Simulation summary

compound & space group & system & method & remark & result & expt. \\
\hline
CN$_2$Ta$_2$W & Pm, no. 6 & - & WC & doubtful: it includes the strain energy of another functional's geometry & energy of formation -0.74 eV/atom & - \\
orthorhombic ordered Sn$_{0.5}$Si$_{0.5}$O$_2$ & Cmmm & +1% biaxial strain in the (001) plane & PBE0@PBE & - & calculated band gap 4.59 eV & - \\
orthorhombic Cr$_3$Nb$_2$WN$_6$ & Cmmm & - & DFT (PBEsol) & - & energy of formation -0.68 eV/atom & - \\
Ba3W2O9 & R-3c & - & DFT (LDA) & - & volume 14.1 Å³/atom & volume 14.80 Å³/atom (diffraction) \\
orthorhombic YAl$_2$N$_3$ & Cmc2$_1$ & +2% uniaxial strain along [010], other dimensions held & DFT (PBE) & - & mean electron mass 0.60 m_e & - \\
tetragonal Ti$_2$Ta$_2$NbCo$_5$ & P4/mmm & -3% biaxial strain in the (110) plane & WC & - & density of states within about 0.2 eV of the Fermi level 1.151 states/eV per atom & - \\
rhombohedral RuNi & R-3m & +3% biaxial strain in the (0001) plane & DFT (r2SCAN) & - & density of states within about 0.2 eV of the Fermi level 1.260 states/eV per atom; mean Fermi velocity 3.990 10⁵ m/s; energy relative to the unstrained cell 36.41 meV/atom; mean in-plane stress, positive in tension 15.04 GPa & - \\
monoclinic Mn$_2$Al$_8$Ge & P2$_1$/c & - & DFT (PBE) & - & net moment 0.00 μB/atom & - \\